Simulation summary

With GGA-PBE, we obtain for a two-dimensional structure of InP (remark: doubtful) a density of states at the Fermi level of 0.140 states/eV per atom.

Calculations on hexagonal MoP (P63/mmc) with r²SCAN (remark: doubtful) yield a density of states at the Fermi level of 0.433 states/eV per atom.

Calculations on alpha-Ta with revPBE yield a density of states at the Fermi level of 1.314 states/eV per atom, a mean Fermi velocity of 6.013 10⁵ m/s, a shear modulus (Hill average) of 69.30 GPa, a Young's modulus (Hill average) of 186.1 GPa, an elastic constant C11 of 270.4 GPa and an elastic constant C12 of 160.1 GPa. As measured, it has a shear modulus of 69.2 GPa (bcc, polycrystal, 298 K), a Young's modulus of 185 GPa (annealed), a C11 of 266 GPa (single crystal, 298 K, ultrasonic pulse superposition) and a C12 of 161 GPa (bcc, single crystal, 298 K).

Calculations on hexagonal TiHfGe2 (P-6m2) with r²SCAN+rVV10 yield a density of states at the Fermi level of 0.622 states/eV per atom and a mean Fermi velocity of 4.886 10⁵ m/s.

With TPSS, we obtain for trigonal Ir2TlGe2 (P-3m1) (cell parameters taken from Ir2TlSi2) a density of states at the Fermi level of 0.226 states/eV per atom.

With DFT-LDA, we obtain for AsVSe4 (P-6m2) (remark: doubtful) a density of states at the Fermi level of 0.485 states/eV per atom.

With GGA-PBE, we obtain for tetragonal LaB5C (P4mm) a density of states at the Fermi level of 0.209 states/eV per atom.

Calculations on orthorhombic TaZnB4 (Pmmm) (cell parameters taken from TaAlB4) with GGA-PBE yield a density of states at the Fermi level of 0.175 states/eV per atom, a shear modulus (Hill average) of 139.1 GPa and a Young's modulus (Hill average) of 356.0 GPa.

Calculations on rhombohedral InGaAsSb (R3m) (biaxially strained by +1% in the (10-10) plane) with optB88-vdW yield a density of states at the Fermi level of 0.118 states/eV per atom, an energy relative to the unstrained cell of 1.443 meV/atom and a mean in-plane stress, positive in tension of 0.759 GPa.

With rSCAN, we obtain for Ni a density of states at the Fermi level of 1.246 states/eV per atom, a mean Fermi velocity of 3.609 10⁵ m/s, a spin polarisation near the Fermi level of -76.59 % and a largest spin moment on one atom of 0.715 μB. Measurements on it find an ordered moment of 0.6 μB (fcc, for Ni, 0 K, neutron diffraction).

Calculations on hexagonal VN (P63mc) (biaxially strained by +1% in the (0001) plane) with SCAN yield a density of states at the Fermi level of 0.477 states/eV per atom and a mean Fermi velocity of 2.448 10⁵ m/s.

With r²SCAN, we obtain for tetragonal TiMoN2 (P4/mmm) a density of states at the Fermi level of 0.558 states/eV per atom and a mean Fermi velocity of 5.466 10⁵ m/s.

Calculations on tetragonal Mg7La (P4/mmm) (biaxially strained by +2% in the (001) plane, cell otherwise fixed) with PBE+D4 yield a density of states at the Fermi level of 0.497 states/eV per atom and a mean in-plane stress, positive in tension of 1.455 GPa.

Calculations on cubic MgHfAgTl (F-43m) with DFT-LDA yield a density of states at the Fermi level of 0.340 states/eV per atom and a mean Fermi velocity of 5.411 10⁵ m/s.

Calculations on hexagonal LiAg3 (P63/mmc) (biaxially strained by +1% in the (0001) plane) with GGA-PBE yield a density of states at the Fermi level of 0.308 states/eV per atom, an energy relative to the unstrained cell of 1.689 meV/atom and a mean in-plane stress, positive in tension of 1.380 GPa.

With r²SCAN, we obtain for cubic MgTiAgTl (F-43m) (cell parameters taken from MgHfAgTl) a density of states at the Fermi level of 0.678 states/eV per atom, a mean Fermi velocity of 3.313 10⁵ m/s, a spin polarisation near the Fermi level of 61.53 % and a largest spin moment on one atom of 1.122 μB.